Computed values

[LAK] Ga2AlP2As (P3m1), neutral P-on-Al antisite, 24-atom cell, from the pure elements (remark: doubtful: it includes the strain energy of another functional's geometry): energy of formation = 3.39 eV
[rSCAN] orthorhombic PtPdSi2 (No. 26), ε_biaxial = +2.4%, strain plane (010) in the ordered-cell basis: average DOS within approximately ±0.4 eV of the Fermi level = 0.236 states/eV per atom
[HSE06 hybrid DFT] YScN2, (110) film, about 10 Å thick ({100} on the underlying cubic axes): ionization potential = 3.71 eV
[HSE06@PBE] Ga2PAs (P3m1), (11-20) surface, 3.9 Å film: calculated minimum direct band gap = 2.570 eV [expt.: GaP0.5As0.5 (alloy, F-43m): smallest direct gap = 2.04 eV (polycrystal, 1e+17 carriers per cm³, 300 K, electroreflectance)]
[HSE06@PBE] monoclinic ordered Mg0.25Zn0.75O (No. 8): calculated width of the largest electronic gap close to EF = 2.976 eV, calculated energy gap between occupied and unoccupied states = 2.976 eV [expt.: Mg0.25Zn0.75O (alloy, P63mc): band gap = 3.83 eV (film, optical absorption)]
[rigid-ion Morse (force field)] ZrO2 (P42/nmc), (100) surface, 3.6 Å film (remark: doubtful): surface energy per unit area = 2.15 J m-2 [expt.: ZrO2 (tetragonal, P42/nmc): mean surface energy = 0.9 J/m² (powder, nanostructure, surface enthalpy, nanocrystalline, area from XRD crystallite size, oxide melt solution calorimetry)]
[HSE06 hybrid DFT] Rb2PtI6 (Fm-3m), neutral I interstitial, 36-atom cell: total spin moment per cell = 1.001 Bohr magnetons, maximum local spin moment = 0.694 Bohr magnetons
[r2SCAN meta-GGA] rhombohedral AlBSb2 (R3m, #160), substitutional Zn impurity at the B site, sublattice concentration 1/7: lattice parameter a = 4.047 Å, lattice parameter c = 20.54 Å, mean distance between the dopant and its 4 nearest neighbours = 2.633 Å, lattice volume change on a per-atom basis = 1.888 %
[DFT (PBEsol)] monoclinic CoPt3Ge2Si2 (No. 6): lattice parameter a = 5.505 Å, b = 3.550 Å, lattice parameter c = 5.971 Å
[DFT (PBE)] Sn3Ge3N8 (P-6) (remark: doubtful): mean high-frequency relative permittivity = 6.581
[r2SCAN meta-GGA] monoclinic CSi7 (No. 8), (010) surface plane, film 3.6 angstroms in thickness: surface energy per unit area = 1.04 J m-2
[DFT-LDA] fluorite-type ScH2 (Fm-3m), (110) surface, 8.4 Å film (remark: doubtful: it includes the strain energy of another functional's geometry): surface energy per unit area = 1.56 J m-2
[DFT (PBEsol)] Sc2OSeTe (R3m), (11-20) surface, 5.5 Å film: mean NN distance = 2.320 Å, vertical distance between the film's topmost and bottommost nuclei = 5.037 Å, minimum interatomic distance = 1.861 Å
[SevenNet-l3i5 (machine-learned potential)] α-cristobalite SiO2 (P41212), neutral O vacancy, 24-atom cell, O-rich: energy of formation = 5.26 eV
[LDA (VWN)] fcc Co, (111) surface plane, film 16.0 angstroms in thickness: average DOS within approximately ±0.2 eV of the Fermi level = 1.059 states/eV per atom, spin polarization ratio near the Fermi energy = -68.06 %, maximum local spin moment = 1.703 Bohr magnetons
[DFT (PBE)] monoclinic CoPtNi6Si8 (No. 6): average DOS within approximately ±0.4 eV of the Fermi level = 0.275 states/eV per atom